Computed values

When trigonal ZnMg2O3 in P-3m1, #164 (-0.8% [0001] uniaxial strain) is calculated with r2SCAN, the ⟨ε_⊥⟩ is 0.164 %. We ran LDA on monoclinic molybdenum sulfide selenide (MoSeS) in C2/m, #12 ((100) biaxial strain, ε = +1%) and found that its directionally averaged hole effective mass (harmonic mean) is 0.739 m₀, its strain energy is 2.981 meV atom⁻¹ and its direction-averaged in-plane stress σ_ip (positive for tension) is 2.560 GPa. We ran HSE06@PBE on otavite (cadmium carbonate) ((0001) biaxial strain, ε = +4.5%) and found that its calculated band gap is 4.24 eV. When monoclinic Zn2CdMgS4 in Pm, #6 ((001) biaxial strain, ε = +1.5%) is calculated with PBE, the a-axis lattice constant is 5.697 angstrom, the b-axis lattice constant is 4.027 angstrom, the lattice constant c is 7.899 angstrom, the ρ is 3.626 g/cm^3, the mean nearest-neighbour distance is 2.403 angstrom and the shortest Cd–neighbor distance in the first coordination shell is 2.558 angstrom. We ran PET-OMat-S (machine-learned potential) on tetragonal Zn2Na2CSe in P4mm, #99 and found that its volume per atom is 18.3 Å³/atom. We ran LDA on BiNbS2Se2 in P3m1 and found that its density of states within about 0.2 eV of the Fermi energy is 0.784 states/eV per atom. When tetragonal VTiHfN3 in I4mm, #107 is calculated with LAK (remark: doubtful: it includes the strain energy of another functional's geometry), the E_form is -1.55 eV per atom. When sarcopside-type Fe3P2O8 is calculated with PBE+U, the volume per atom is 12.1 Å³/atom. Experimentally, it has a volume of 11.52 Å³/atom (60 K, diffraction). When monoclinic PtSnHf2S8 in P2/m, #10 (-2.4% [100] uniaxial strain) is calculated with GW (G₀W₀@PBE), the calculated band gap is 1.40 eV. When AgAlMo2O8 in P2 (-1.5% biaxial strain in the (001) plane) is calculated with PBE, the strain energy is 3.275 meV atom⁻¹ and the direction-averaged in-plane stress σ_ip (positive for tension) is -2.852 GPa. When Au2ClBr in Amm2 is calculated with AM05 (remark: doubtful: it relaxed to a cell whose proportions differ from the given one's by over 8%), the volume per atom is 21.0 Å³/atom. When Ru4Ge3Si in R3 is calculated with PBE, the volume per atom is 14.5 Å³/atom. We ran PBEsol on AlSbO4 in P3121 and found that its volume per atom is 15.3 Å³/atom. We ran PBEsol on orthorhombic iron diantimonide (FeSb2) in Pnnm, #58 and found that its volume per atom is 19.3 Å³/atom. Experimentally, it has a volume of 20.94 Å³/atom (diffraction). When tetragonal VTiO4 in I-4m2, #119 ((110) biaxial strain, ε = +2%) is calculated with PBEsol, the volume per atom is 11.1 Å³/atom. When monoclinic CrVH in Cm, #8 ((001) biaxial strain, ε = +1.5%) is calculated with PBE, the volume per atom is 9.2 Å³/atom.